{"formula": "ilmenite CdSnO3", "case": "+2.4% axial strain along [0001] at fixed cross-section", "xc": "PBEsol", "remark": "doubtful", "hole effective mass (harmonic mean over directions) [m_0]": 2.367}
{"formula": "Ag1 Cl4 In1", "sg": "C2/m, no. 12", "xc": "PBE+D3(BJ)", "a-axis lattice constant [Å]": 11.83, "unit-cell parameter b [Å]": 3.819, "lattice constant c [Å]": 6.814, "crystallographic density D_x [g/cm3]": 4.023, "average nearest-neighbor distance [Å]": 2.563, "lattice parameter β (conventional cell) [degrees]": 102.2}
{"formula": "orthorhombic SiSe2", "case": "under biaxial strain of -0.75% in the (001) plane", "lab value": "SiSe2 (Ibam): a = 5.76, b = 6.03, c = 9.76 Å (diffraction, on the paper's own axes); unstrained SiSe2 (Ibam): density 3.65 g/cm³", "xc": "r2SCAN+D3(BJ)", "a-axis lattice constant [Å]": 5.900, "unit-cell parameter b [Å]": 9.599, "lattice constant c [Å]": 5.841, "crystallographic density D_x [g/cm3]": 3.736, "average nearest-neighbor distance [Å]": 2.280, "shortest Si nearest-neighbour distance [Å]": 2.280}
{"formula": "ordered Sc0.5Al0.5N", "sg": "Cm, no. 8", "xc": "r2SCAN+D3(BJ)", "atomic volume [Å3/atom]": 9.8}
{"formula": "ordered Si0.5Ge0.5", "sg": "I-4m2, no. 119", "lab value": "Si0.5Ge0.5 (diamond-type random alloy, Fd-3m): highest zone-centre phonon 490 cm⁻¹ (film, 300 K, Raman scattering)", "xc": "PET-OMat-S (machine-learned potential)", "remark": "without LO-TO splitting", "highest phonon wavenumber at q = 0 (without LO–TO splitting) [cm-1]": 242}
{"formula": "InGaP2", "sg": "P3m1", "case": "+1.5% biaxial strain in the (0001) plane", "xc": "PET-OMat-S+D3(BJ) (machine-learned potential)", "atomic volume [Å3/atom]": 23.4}
{"formula": "Ni1 O1", "case": "2D slab, -1% equibiaxial in-plane strain", "xc": "PW91", "electron work function [eV]": 4.95}
{"formula": "Bi2 O1 S2", "sg": "P4/nmm, no. 129", "lab value": "optical gap 0.99 eV (from a Tauc plot that assumes a direct transition, at an unstated temperature, by diffuse reflectance, on a powder)", "xc": "HSE06@PBE", "calculated electronic band gap [eV]": 1.18}
{"formula": "Sn4S7Se", "sg": "P3m1", "case": "+1.5% uniaxial strain along [0001]", "xc": "PBEsol+D3(BJ)", "calculated electronic band gap [eV]": 0.50}
{"formula": "Al1 B1 O3", "sg": "R-3c, no. 167", "case": "at the lattice parameters of ScBO3", "xc": "PBEsol", "min. optical phonon freq. at Γ (imag. as negative) [cm-1]": -81.93, "mean clamped-ion dielectric constant": 3.387, "polarization-averaged long-wavelength refractive index": 1.840, "linear birefringence (e-ray index minus o-ray index)": -0.102}
{"formula": "Co", "sg": "Fm-3m, no. 225", "lab value": "Co (cubic close-packed (fcc), nanocrystalline, Fm-3m): ordered moment 1.8 μB (film, 21.6 nm, for Co, 300 K, SQUID magnetometry)", "xc": "PW91", "DOS within ~0.2 eV of E_F [states/eV per atom]": 1.187, "mean Fermi velocity ⟨v_F⟩ [10⁵ m/s]": 3.703, "spin polarisation of the electronic states near the Fermi level [%]": -73.98, "largest single-site spin moment (m_max) [μ_B]": 1.714}
{"formula": "F4 I1 P1", "sg": "P4/nmm, no. 129", "xc": "PBE", "remark": "doubtful", "hole effective mass (harmonic mean over directions) [m_0]": 2.502}
{"formula": "C3 Si2 W1", "sg": "P3m1, no. 156", "xc": "PBE", "atomic volume [Å3/atom]": 11.3}
{"formula": "Si5Ge7", "sg": "P3", "xc": "PET-OMAD-S (machine-learned potential)", "C44 [GPa]": 39.00}
{"formula": "Hf1 O4 W1", "sg": "P4/mmm, no. 123", "xc": "AM05", "DOS within ~0.2 eV of E_F [states/eV per atom]": 0.708}
{"formula": "Al1 As3 Ga2", "sg": "Imm2, no. 44", "xc": "GFN1-xTB (tight binding)", "atomic volume [Å3/atom]": 23.2}